KrCl2 in P4_2/mnm
functional: r²SCAN+rVV10
volume per atom: 41.9 Å3/atom

HgTe in P3221, -2% biaxial strain in the (11-20) plane
functional: HSE06
volume per atom: 32.1 Å3/atom
measured: unstrained HgTe (F-43m): volume = 33.85 Å³/atom (diffraction)

CaFeCoSiP in Imm2
functional: rev-vdW-DF2
volume per atom: 14.4 Å3/atom

CuPd2Fe in P4/mmm, under uniaxial strain of +1.5% in the [001] direction
functional: r²SCAN+rVV10
volume per atom: 13.4 Å3/atom

HPbSI in C2/m
functional: LDA
volume per atom: 23.6 Å3/atom

Sn2MoS6 in R-3
functional: r²SCAN+rVV10
volume per atom: 21.9 Å3/atom

Be2BaP2 in P-3m1
functional: r²SCAN
volume per atom: 18.9 Å3/atom

V in Im-3m, under uniaxial strain of -1.5% in the [111] direction
functional: BLYP
volume per atom: 13.9 Å3/atom
measured: unstrained V (Im-3m): volume = 13.85 Å³/atom (300 K, diffraction)